Calculated properties

At the DFT-r2SCAN level, X1-La₂SiO₅ shows an electronic dielectric permittivity εel (r2SCAN meta-GGA) of 3.63.
At the DFT-r2SCAN level, LuSeCl (Pmmn, #59) shows an electronic dielectric permittivity εel (r2SCAN meta-GGA) of 4.58.
At the DFT-r2SCAN level, NaGeB₃ (R-3m, #166) shows an electronic dielectric permittivity εel (r2SCAN meta-GGA) of 7.13.
At the DFT-r2SCAN level, TaLiTeO₆ (P4₂nm, #102) shows an electronic dielectric permittivity εel (r2SCAN meta-GGA) of 4.28.
According to DFT-r2SCAN, GeSeS (C2/c, #15) has an electronic dielectric permittivity εel (r2SCAN meta-GGA) of 5.47.
According to DFT-r2SCAN, WCsO₃F (P-6, #174) has an electronic dielectric permittivity εel (r2SCAN meta-GGA) of 3.28.
At the DFT-r2SCAN level, Si₃O₃N₂ (Cmc2₁, #36) shows an electronic dielectric permittivity εel (r2SCAN meta-GGA) of 2.90.
At the DFT-r2SCAN level, farringtonite Mg3(PO4)2 (P21/c) shows an electronic dielectric permittivity εel (r2SCAN meta-GGA) of 2.39.
At the DFT-r2SCAN level, ZnSrO₂ (Pnma, #62) shows an electronic dielectric permittivity εel (r2SCAN meta-GGA) of 3.89.
At the DFT-r2SCAN level, Ta₂In₅La₅Sr₄O₂₄ (P-1, #2) shows an electronic dielectric permittivity εel (r2SCAN meta-GGA) of 4.31.
At the DFT-r2SCAN level, AlThBaP₃ (Cmcm, #63) shows an electronic dielectric permittivity εel (r2SCAN meta-GGA) of 8.64.
At the DFT-r2SCAN level, Sc₂CuSr₂BaLiO₅Te₂ (I-4m2, #119) shows an electronic dielectric permittivity εel (r2SCAN meta-GGA) of 5.41.
At the DFT-r2SCAN level, InGeSiAs (I2₁2₁2₁, #24) shows an electronic dielectric permittivity εel (r2SCAN meta-GGA) of 14.71.
At the DFT-r2SCAN level, chalcopyrite AlCuS₂ shows an electronic dielectric permittivity εel (r2SCAN meta-GGA) of 6.00.
According to DFT-r2SCAN, VAgRb₂Se₄ (Fddd, #70) has an electronic dielectric permittivity εel (r2SCAN meta-GGA) of 4.99.
At the DFT-r2SCAN level, β-SO₃ (P2₁/c, #14) shows an electronic dielectric permittivity εel (r2SCAN meta-GGA) of 2.32.
According to DFT-r2SCAN, ZrAgCsTe₂S (P2₁/m, #11) has an electronic dielectric permittivity εel (r2SCAN meta-GGA) of 8.32.
According to DFT-r2SCAN, AlCuSeS (I2₁2₁2₁, #24) has an electronic dielectric permittivity εel (r2SCAN meta-GGA) of 6.38.
At the DFT-r2SCAN level, V₂O₅ (C2/m, #12) shows an electronic dielectric permittivity εel (r2SCAN meta-GGA) of 4.72. Experimentally, V2O5 (Pmmn) has an electronic permittivity of 4.
At the DFT-r2SCAN level, Zn2Be3Si5N10 (Pc) shows an electronic dielectric permittivity εel (r2SCAN meta-GGA) of 4.51.
According to DFT-r2SCAN, ordered Hf₀.₂₅Zr₀.₇₅O₂ (P-1, #2) has an electronic dielectric permittivity εel (r2SCAN meta-GGA) of 4.78.
At the DFT-r2SCAN level, Ag2BeSnS4 (I-4) shows an electronic dielectric permittivity εel (r2SCAN meta-GGA) of 6.65.
At the DFT-r2SCAN level, Pa₂PbO₆ (P-31m, #162) shows an electronic dielectric permittivity εel (r2SCAN meta-GGA) of 4.57.
According to DFT-r2SCAN, ThMgSbN (P4/nmm) has an electronic dielectric permittivity εel (r2SCAN meta-GGA) of 10.51.
According to DFT-r2SCAN, HgP₆ON₁₀ (C2/m, #12) has an electronic dielectric permittivity εel (r2SCAN meta-GGA) of 4.46.
According to DFT-r2SCAN, InYSe₂ (R-3m, #166) has an electronic dielectric permittivity εel (r2SCAN meta-GGA) of 8.51.
According to DFT-r2SCAN, orthorhombic YF₃ has an electronic dielectric permittivity εel (r2SCAN meta-GGA) of 2.57. In the lab, it shows an electronic permittivity of 2.289 (along a, 295 K, polarized infrared reflectance).
According to DFT-r2SCAN, LuNaP₂S₆ (C2, #5) has an electronic dielectric permittivity εel (r2SCAN meta-GGA) of 4.71.
According to DFT-r2SCAN, La2O2(SO4) (C2/c) has an electronic dielectric permittivity εel (r2SCAN meta-GGA) of 3.58.
At the DFT-r2SCAN level, Nd₃Rb₃SeS₅ (P6₃, #173) shows an electronic dielectric permittivity εel (r2SCAN meta-GGA) of 4.55.
At the DFT-r2SCAN level, YGaF6 (R-3) shows an electronic dielectric permittivity εel (r2SCAN meta-GGA) of 2.17.
According to DFT-r2SCAN, Mg₃TeSe₂ (P-3m1, #164) has an electronic dielectric permittivity εel (r2SCAN meta-GGA) of 6.42.